Calculated properties

We ran r2SCAN+rVV10 on hexagonal Sc$_3$PdAl$_3$Ge$_2$ in P$\bar{6}$2m, #189 and found that its bulk modulus K is 111 GPa.
We ran r²SCAN on Sr3(BO3)P in P63/mmc and found that its crystallographic density D$_x$ is 3.83 g cm⁻³ and its cohesion energy is 5.51 eV per atom.
We ran RPBE on the (110) surface of Nb5Se4 in I4/m and found that its hydrogen adsorption energy calculated with the RPBE functional is 0.19 eV, its RPBE-calculated adsorption energy E$_{ads}$ for OH is -0.52 eV and its H adsorption energy minus OH adsorption energy (RPBE) is 0.71 eV.
When hexagonal CsPd$_2$In$_9$ in P6/mmm, #191 is calculated with r2SCAN+rVV10, the formation energy is -0.33 eV per atom.
When Hf1 Nb1 O4 in #109 is calculated with r²SCAN, the crystallographic density D$_x$ is 7.54 g cm⁻³, the energy relative to competing phases is 87 meV atom⁻¹ and the cohesion energy is 7.24 eV per atom.
We ran the study of a defect (r2SCAN, against HSE06's band edges) on a Ca interstitial defect in orthorhombic Zr$_3$N$_4$ and found that its ΔE$_f$ of the defect at midgap under optimal growth conditions for its formation is 4.37 eV and its interstitial E$_f$ at E$_F$ = E$_g$/2 (elemental chemical potential) is 2.02 eV.
We ran r²SCAN on the (0001) rhombohedral Pd$_{12}$Cu$_6$Ga surface in R$\bar{3}$, #148 and found that its surface formation energy is 1.45 J m⁻².
When hexagonal V$_2$AuC in P6$_3$/mmc, #194 is calculated with r²SCAN, the bulk modulus K is 203 GPa.
When the (10$\bar{2}$) monoclinic Ta$_6$W$_3$Mo surface in P2$_1$/m, #11 is calculated with r²SCAN, the E$_{vac}$ − E$_F$ is 4.81 eV.
We ran r²SCAN on hexagonal MgTiN$_2$ in P6$_3$/mmc, #194 and found that its formation energy is -1.37 eV per atom.
We ran r2SCAN+rVV10 on the (11$\bar{2}$0) trigonal Ge$_3$TeSe$_2$ surface in P3m1, #156 and found that its surface formation energy is 0.40 J m⁻².
We ran r2SCAN+rVV10 on La6WO12 in R-3 and found that its crystallographic density D$_x$ is 6.66 g cm⁻³, its energy relative to competing phases is -9 meV atom⁻¹ and its cohesion energy is 7.11 eV per atom.
When TbCo2Ge2 in I4/mmm is calculated with r²SCAN (remark: 4f moments left out), the magnetization M is 0.00 μB per atom.
We ran HSE06, as a correction to r2SCAN on the (010) orthorhombic PrScO$_3$ surface (against: GaN) (remark: 4f levels left out) and found that its HSE06 depth of the valence band maximum below the vacuum level is 5.35 eV and its E$_{vac}$ − E$_C$ (HSE06) is -0.76 eV.
When tetragonal BeGeP$_2$ in I$\bar{4}$2d, #122 is calculated with evGW0, the calculated band-gap energy is 1.87 eV.
When hexagonal InAlS$_3$ in P6$_1$, #169 is calculated with r2SCAN+rVV10, the conduction-band density of states effective mass is 1.16 mₑ, the hole density-of-states effective mass is 8.19 mₑ, the smallest splitting between the lowest and next conduction bands near the conduction band minimum is 0.12 eV, the electron effective mass in the lightest direction is 0.75 mₑ, the electron effective mass in the heaviest direction is 0.78 mₑ and the splitting between the spin-up and spin-down conduction band minima is 0.00 eV.
We ran r2SCAN+rVV10 on monoclinic In$_2$TeSe$_2$ in Cc, #9 and found that its hydrogenic donor binding energy is 9.9 meV, its hydrogenic donor radius is 57.6 Å and its static relative permittivity ε$_r$ screening a point charge is 12.6.
We ran vdW-DF-cx on monoclinic TiS$_3$ in P2$_1$/m, #11 and found that its formation energy is -1.10 eV per atom.
When ZnSe (F-43m) is measured, the band gap is 2.8 eV (bulk). We ran HSE06+D3 on zinc blende ZnSe and found that its calculated band-gap energy is 2.53 eV.
When cubic Zr$_4$Zn$_2$O in Fd$\bar{3}$m, #227 is calculated with r²SCAN, the mean surface energy of the equilibrium morphology is 1.83 J m⁻², the flatness of the equilibrium crystal shape is 1, the elongation of the Wulff shape is 1, the sphericity of the equilibrium crystal shape is 0.98 and the E$_f$ of a 5 nm nanoparticle is -0.814 eV per atom.
When the (0001) rhombohedral Zr$_2$Ti$_3$Os surface in R$\bar{3}$m, #166 is calculated with r²SCAN, the surface formation energy is 2.23 J m⁻².
We ran r2SCAN+rVV10 on La5Pb2Sb in Pbam and found that its formation energy is -0.86 eV per atom.
We ran r2SCAN+rVV10 on double perovskite Ba$_2$ScNbO$_6$ in Fm$\bar{3}$m, #225 and found that its volume per atom is 13.9 Å^3/atom.
We ran r²SCAN on Ti5In2 in P21/m and found that its highest magnetic moment on any atom is 1.19 μ_B, its J$_s$ is 0.00 T and its Fermi-level spin polarization magnitude is 0.00 %.
When the (100) tetragonal Mg$_3$Ag$_7$In$_2$ surface in I4/mmm, #139 is calculated with r²SCAN, the surface formation energy is 0.85 J m⁻².
In the lab, IrTe2 (P-3m1) shows a work function of 5.3 eV (single crystal, (001) face, 298 K, photoemission secondary-electron edge). We ran r²SCAN on the (20$\bar{1}$) monoclinic IrTe$_2$ surface in C2/m, #12 and found that its E$_{vac}$ − E$_F$ is 5.11 eV.
When tetragonal Mg$_{15}$HgZn$_{16}$S$_{32}$ in I$\bar{4}$m2, #119 is calculated with r2SCANh, the formation energy is -1.29 eV per atom.
We ran r²SCAN on orthorhombic La$_3$GaO$_6$ in Cmc2$_1$, #36 and found that its energy to create one oxygen vacancy on a crystal facet is 4.66 eV.
We ran r2SCAN+U on the (110) orthorhombic Cu$_2$NiTeO$_6$ surface in I2$_1$2$_1$2$_1$, #24 and found that its surface formation energy is 0.96 J m⁻².
We ran r²SCAN on HfCo3Si2 in C2/m and found that its volume per atom is 12.6 Å^3/atom.
We ran r²SCAN on BaGeO3 in P212121 and found that its modulus of rigidity (G) is 26 GPa and its modulus of elasticity is 68 GPa.
We ran r2SCAN+rVV10 on rhombohedral HfTiN$_2$ in R$\bar{3}$m, #166 and found that its magnetization M is 0.00 μB per atom.